DFT results

monoclinic ZrTi2N3 in C2/c, no. 15 by DFT (LDA) => volume per atom 10.0 Å³/atom
tetragonal CoNiCu2 in P4mm, no. 99 by SCAN => net magnetic moment μ 0.58 Bohr magnetons per atom
Mo2NbN3 in P-6 by MACE-MPA-0 (machine-learned potential) => volume per atom 11.1 Å³/atom
trigonal SnPtS4 in P-3m1, no. 164, ε_biax = +2% in the (0001) plane, all other strains zero by PET-OMAD-S+D3(BJ) (machine-learned potential) (remark: doubtful: it relaxed to a cell whose proportions differ from the given one's by over 8%) => strain-induced change in total energy 10.24 meV atom⁻¹, avg. in-plane stress (+ = tension) 4.308 GPa
monoclinic ErPrMn4Co13 in Cm, no. 8 by DFT-PBE => volume per atom 13.2 Å³/atom
Cd8S3Se5 in P2/m by DFT-PBEsol => density 6.798 g cm⁻³, mean nearest-neighbour (NN) spacing 2.749 Å, a-axis lattice constant 6.788 Å, unit cell dimension b 3.913 Å, cell length c 12.99 Å, β angle of the conventional unit cell 100.0 °
tetragonal EuNi2Ge2 in I4/mmm, no. 139 by revPBE => net magnetic moment μ 1.38 Bohr magnetons per atom
cubic TlPbI3 in Pm-3m, no. 221 by DFT (LDA) => B_0 22 GPa
Hg5Sn in R32 by PBE+D3(BJ) => DOS within ~0.2 eV of E_F 0.347 states/eV per atom
SnPt4Se10, 2D sheet, in-plane ε_xx = ε_yy = +2% by DFT-PBEsol => strain-induced change in total energy 8.726 meV atom⁻¹, mean in-plane 2D stress (positive = tensile) 1.724 N/m
monoclinic HfWO5 in Pm, no. 6, -1.5% biaxial strain parallel to (100) by DFT-PBEsol => longest W bond length in the first coordination shell 2.106 Å, relative change in the (100) interplanar spacing 0.851 %
MgZnF4 in P-421m, +3% biaxial strain in the (001) plane by PBE0@PBE => calculated E_g (direct) 8.165 eV
6R-PbI2 by rev-vdW-DF2 => electron effective mass m* 0.33 mₑ
trigonal GeSi2 in P3m1, no. 156, -1.6% biaxial strain parallel to (11-20) by PET-OMAD-S (machine-learned potential) => volume per atom 20.4 Å³/atom
tetragonal MgAl2ZrO6 in P4/mmm, no. 123 by DFT-PBEsol => E_form -2.75 eV/atom
trigonal AuAg2In in P3m1, no. 156, +2.4% biaxial strain parallel to (11-20) by r2SCAN+D3(BJ) (remark: doubtful) => mean carrier speed at the Fermi energy 10.37 10⁵ m/s
CoAl5 in P4/mmm by DFT-PBE => volume per atom 14.8 Å³/atom
LiBiO3 in R3c by LAK (remark: doubtful: it includes the strain energy of another functional's geometry) => E_form -1.37 eV/atom
cubic Pt2V2O7 in Fd-3m, no. 227 by PBE+U => a-axis lattice constant 9.782 Å
CaNiSi2O6 clinopyroxene, -2% uniaxial strain parallel to [001] by MACE-MPA-0 (machine-learned potential) => volume per atom 11.2 Å³/atom; vs measured: unstrained CaNiSi2O6 (C2/c): volume 10.88 Å³/atom (diffraction)
hexagonal CdS in P63mc, no. 186 by DFT (LDA) => harmonic average of the effective mass of holes over crystal directions 0.268 mₑ; vs measured: CdS (phase not stated): hole mass 0.8 m_e (weighted average)
Bi4Sb2Te9, 2D sheet, in-plane ε_xx = ε_yy = +1% by r2SCAN+D3(BJ) (remark: doubtful) => E_vac − E_CBM 4.41 eV
trigonal SnGeSSe3 in P3m1, no. 156 by PBE+D3(BJ) => VRH shear modulus G 20.59 GPa, Young's modulus E in the Hill approximation 52.06 GPa, C11 115.2 GPa, C12 34.86 GPa, C13 17.23 GPa, C33 32.09 GPa
monoclinic IrNi2Cu2Al5 in Cm, no. 8, ε_biax = +2% in the (001) plane, all other strains zero by DFT-PBE => mean nearest-neighbour (NN) spacing 2.483 Å, smallest first-neighbour distance of aluminum 2.421 Å, longest Al bond length in the first coordination shell 3.176 Å
orthorhombic Pb2SnTiO6 in Pmm2, no. 25, same cell size and shape as Ba2SnTiO6 by DFT-PBE => minimum optical phonon frequency ω_min at the Γ point (imaginary modes negative) -116.2 cm⁻¹
rhombohedral In4NPAs2 in R3m, no. 160 by DFT-r2SCAN => E_form -0.14 eV/atom
PtNiSi in F-43m by revPBE => E_form -0.17 eV/atom
trigonal WSiC2 in P3m1, no. 156, +1.2% biaxial strain parallel to (10-10) by DFT-PBE => cell length c 11.28 Å, density 8.228 g cm⁻³, mean nearest-neighbour (NN) spacing 1.956 Å, smallest first-neighbour distance of tungsten 2.038 Å, longest W bond length in the first coordination shell 2.139 Å, relative change in the (10-10) interplanar spacing -0.767 %
orthorhombic TiWO5 in Amm2, no. 38 by DFT-PBEsol => density 5.728 g cm⁻³, mean nearest-neighbour (NN) spacing 1.876 Å, a-axis lattice constant 3.757 Å, unit cell dimension b 3.791 Å, ⟨d⟩ from the Ti site to its 6 NNs 1.995 Å
rhombohedral Si3C in R3m, no. 160, -2% uniaxial strain parallel to [0001] by Tersoff (force field) => minimum optical phonon frequency ω_min at the Γ point (imaginary modes negative) 229.2 cm⁻¹
tetragonal GeZr3O8 in I4/mmm, no. 139 by SevenNet-l3i5 (machine-learned potential) => E_form -2.68 eV/atom
rhombohedral Sb in R-3m, no. 166, ε_biax = +2.25% in the (0001) plane, all other strains zero by PET-MAD-S 1.6 (machine-learned potential) => minimum optical phonon frequency ω_min at the Γ point (imaginary modes negative) 114.8 cm⁻¹